Computed values

| crystal | space group | case | method | remark | result | measured |
|---|---|---|---|---|---|---|
| AuSb2Sn2 | Aea2 | +2% equibiaxial strain in (001), other strain components zero | PBE | doubtful | density of states within about 0.2 eV of the Fermi energy 0.475 states/eV per atom | - |
| ordered AlAs0.5Sb0.5 | P3m1 | - | PBEsol+D3 | - | E_form -0.24 eV per atom | - |
| Mg2Zn2SSe3 | Pm | - | r2SCAN | - | calculated smallest direct gap 2.414 eV | - |
| CdMg3S6Zn2 | P3m1 | - | MS2 | doubtful: it includes the strain energy of another functional's geometry | E_form -1.15 eV per atom | - |
| ordered Sr0.5Ca0.5MnBi2 | P4mm | - | PBE | not the ground state | atomic volume 28.9 Å³ per atom | - |
| Al5CuNiPt2 | P3m1 | - | PBEsol | - | unit-cell parameter a 4.047 Å; unit-cell parameter c 10.25 Å; density 7.390 g/cm3; average nearest-neighbor distance 2.462 Å; shortest bond length from Ni to its first coordination sphere 2.387 Å; longest center-to-vertex distance in the Ni coordination polyhedron 2.943 Å | - |
| ordered W0.5Mo0.5S2 | P-6m2 | biaxially strained by +2.4% in the (0001) plane | PBE+D3(BJ) | - | electron effective mass m* 0.61 m0 | - |
| MoReTe4 | Cm | +2.25% shear deformation between [010] and [100] | PBE+D3(BJ) | - | density of states within about 0.2 eV of the Fermi energy 0.446 states/eV per atom; strain energy Es 0.836 meV/atom; tangential stress 0.490 GPa | - |
| Sn2GeSeTe2 | P-3m1 | +1.6% biaxial strain in the (0001) plane, other dimensions held | PBE | doubtful | strain energy Es 4.034 meV/atom | - |
| Hf2O7ScY | C2 | - | MACE-MPA-0+D3(BJ) (machine-learned potential) | - | arithmetic mean of the Voigt and Reuss shear moduli 26.49 GPa; isotropic Young's modulus in the Voigt–Reuss–Hill (VRH) scheme 72.99 GPa; VRH Poisson's ratio 0.378; longitudinal wave velocity of the polycrystalline aggregate 4.750 km/s; aggregate shear-wave velocity VS 2.107 km/s; Debye temperature (elastic) 285.5 K | - |
| Co3Rh | P21/m | biaxially strained by -1.5% in the (100) plane | LDA | - | longest center-to-vertex distance in the Rh coordination polyhedron 2.604 Å; (100) out-of-plane strain 1.441 % | - |
| F4FeRb | Pmmn | - | PBE+U | - | unit-cell parameter a 7.810 Å; cell length b 7.813 Å; unit-cell parameter c 6.382 Å | - |
| CoFeN2 | P-4m2 | - | PBEsol | - | density 6.442 g/cm3; average nearest-neighbor distance 1.807 Å; unit-cell parameter a 2.957 Å; unit-cell parameter c 4.209 Å; mean distance between the cobalt site and the 4 closest atoms 1.830 Å | - |
| Ru5Si3 | Pbam | +0.8% biaxial strain in the (001) plane | PBEsol | - | strain energy Es 1.827 meV/atom; direction-averaged in-plane stress σip (positive for tension) 3.054 GPa | - |
| spinel CdIn2O4 | Fd-3m | +1% uniaxial strain parallel to [110] | CHGNet 0.3.0 (machine-learned potential) | - | atomic volume 14.5 Å³ per atom | unstrained CdIn2O4 (Fd-3m): volume = 13.75 Å³/atom (diffraction) |
| half-Heusler TiCoSb | F-43m | at 4 GPa | PBEsol | without LO-TO splitting | highest phonon wavenumber at q = 0 (without LO–TO splitting) 277 cm⁻¹ | TiCoSb (half-Heusler, F-43m) at ambient pressure: highest zone-centre phonon = 264 cm⁻¹ (300 K, Raman spectroscopy) |